crystal	space group	system	functional	remark	result	measured
IrGa$_{3}$	P6$_{3}$/mmc, no. 194	-	DFT (r2SCAN)	-	E$_{form}$ -0.29 eV/atom	IrGa3 (P42/mnm): formation enthalpy = -165 kJ/mol, or -0.427 eV/atom (298 K, direct synthesis calorimetry)
ReOsAl$_{3}$Si	Amm2, no. 38	-	DFT (r2SCAN)	-	V/N 13.6 Å³ per atom	-
Si: the Si(001) surface with 1 B, 1 Cl and 4 H added, structure 21b920	-	-	our DFT code (PBEsol)	-	net change in energy since the start -0.17 eV	-
BaPt2	P6/mmm	(10-11) surface	r²SCAN+rVV10	-	WF 3.76 eV	-
cotunnite-type lead bromide	Pnma, no. 62	-	r²SCAN+rVV10	-	E$_{form}$ -1.05 eV/atom	formation enthalpy = -66.3 kcal/mol (298 K)
10 um of 2H-SiC at a doping level of 1E16/cm3	-	-	Quantum ESPRESSO (PBE)	an upper limit	log10(J$_{tunnel}$) at V$_{BR}$ -20 A/cm²	-
Y$_{10}$Mg$_{11}$In$_{12}$O$_{44}$	P1, no. 1	-	DFT (r2SCAN)	-	ρ 5.20 g/cm3; decomposition energy ΔE$_{d}$ (compound minus competing phases) 43 meV/atom; E$_{coh}$ 5.56 eV/atom	-
Ru: the Ru(0001) surface with 2 C and 2 O added, structure 4fc74c	-	-	DFT (r2SCAN)	-	net change in energy since the start -0.72 eV	-
In2O3: In2O3 with 2 Ga, 1 O and 1 Si added, and 3 In removed, in charge state −1, structure c06f13	-	-	our DFT code (PBEsol)	-	net change in energy since the start -0.03 eV	-
annealed Ga-doped Ge (Ga content 10^20.15 cm⁻³, growth temperature 600 °C, hydrogen pressure during growth 10^−1 bar, annealing temperature 300 °C)	-	-	VASP (PBEsol with hybrid band edges)	in holes, at the solubility limit	doping limit in cm⁻³ (log10) 20.39	-
AcTe (110) surface	Pm-3m, no. 221	-	r²SCAN+rVV10	-	WF 2.36 eV	-
Zn-doped GaAs (10^17 cm⁻³) grown at 875 °C with an anion share of 0.45	-	-	HSE (33% exact exchange) defect energies in mass action	-	common logarithm of the number of holes per cubic centimeter 16.98; log₁₀(solubility/cm⁻³) 20.02; supersaturation (μ − μ$_{sat}$) -1.37 eV	-
Rh(111) with a lattice strain of −2% (320 °C, 10000 Pa)	-	-	RPBE	counted from water less hydrogen	energy of O(ads) 0.71 eV	-
silicon containing 1×10¹⁷ boron atoms per cubic centimeter at a strain of +0.4%	-	-	VASP (PBEsol)	the next with an even envelope	splitting ΔE to the next level 26.2 meV	-
Al-doped Si (1×10¹⁵ cm⁻³) at +0.38% strain	-	-	VASP (r²SCAN)	-	BE 40.3 meV; r$_{rms}$ 2.66 nm; carrier freeze-out point 76.4 K	-
800 °C-annealed GaN with an AlN content of 32% and zinc doping of 10^15.5 cm⁻³ (growth conditions: 800 °C, anion share 1, 10^0 bar hydrogen)	-	-	VASP (PBEsol with hybrid band edges)	hydrogen from H2 or its compound with the anion, whichever gives it the lower chemical potential	acceptor ionization energy E$_{A}$ 1.02 eV	-
CsCu3Au6	Cmmm	-	DFT (PBE)	-	E$_{form}$ -0.04 eV/atom	-
PaAl4	I4/mmm	-	r²SCAN, harmonic	-	lowest Γ-point optical phonon frequency (r2SCAN, negative if imaginary) 110 cm-1; highest Γ-point phonon frequency without LO-TO splitting (r2SCAN) 437 cm-1; ω$_{min}$ at cell-doubling q-points (r2SCAN, negative if imaginary) 34 cm-1; most negative vibrational frequency with the r2SCAN meta-GGA (0 if all frequencies are real) 0 cm-1; max. phonon freq. (r2SCAN) 454 cm-1; phonon DOS centroid (r2SCAN) 225 cm-1	-
Ta5Te2S2	C2/m	-	r²SCAN+rVV10	-	E$_{form}$ -0.53 eV/atom	-
H$_{3}$CO–Si–Si(NH)–H surface dimer	-	-	DFT (PBE)	-	strain and crowding energy E$_{strain}$+crowding 1.29 eV per dimer	-
perovskite-type LaRh$_{3}$B	-	interstitial hydrogen atom	DFT (r2SCAN)	-	binding energy of an extra hydrogen atom to the host lattice 0.06 eV; partial atomic volume of a single added H atom 3.1 Å^3	-
half-Heusler TiRhSb	F-43m	-	r²SCAN+rVV10	-	net spin moment 0.00 μ_B/atom	-
ThPt$_{3}$Hg (001) surface	I4/mmm, no. 139	alternate slab termination	r²SCAN+rVV10	-	WF 3.75 eV	-
half-Heusler NdNiBi	-	-	DFT (r2SCAN)	4f moments left out	net spin moment 0.00 μ_B/atom	-
Pr$_{3}$PtP$_{2}$	Cmcm, no. 63	-	DFT (r2SCAN)	4f moments left out	net spin moment 0.00 μ_B/atom	-
RbLaPt4	R-3m	-	DFT (r2SCAN)	-	net spin moment 0.00 μ_B/atom	-
Lu$_{3}$Si$_{5}$/Si interface at a doping concentration of 2 × 10²⁰ cm⁻³	-	-	VASP (PBE)	-	electron barrier height -0.00183 eV; depth of the Fermi level in the slab's own bands 0.0018 eV; base-10 logarithm of the contact resistivity to n-type material -9.25 Ω cm²; log10 of the p-type specific contact resistivity -8.04 Ω cm²	-
VV (q = 0) in 3C-SiC with 2 back Sn and strain components (−0.35%, −0.35%, +0.5%)	-	-	r²SCAN hyperfine tensor	-	anisotropic HFCC b of ¹³C at C1 21.3 MHz	-
Pt$_{2}$Be	I4/mcm, no. 140	-	DFT (PBE)	-	ρ 17.07 g/cm3; decomposition energy ΔE$_{d}$ (compound minus competing phases) 90 meV/atom; E$_{coh}$ 5.41 eV/atom; density of states at the Fermi level 0.50 per eV per atom	-
Li$_{2}$BaI$_{4}$	I422, no. 97	-	r²SCAN+rVV10	-	ρ 4.30 g/cm3; decomposition energy ΔE$_{d}$ (compound minus competing phases) 39 meV/atom; E$_{coh}$ 3.25 eV/atom	-
Si_(1−x)Ge_x (x = 45%) doped with 10^20.22 cm⁻³ Ga and grown at 600 °C	-	-	our DFT code (r²SCAN)	-	common logarithm of the number of holes per cubic centimeter 20.22; log₁₀(solubility/cm⁻³) 20.27; supersaturation (μ − μ$_{sat}$) -0.0250 eV	-
LuCo$_{2}$Tl	Pmma, no. 51	-	DFT (r2SCAN)	-	net spin moment 0.00 μ_B/atom	-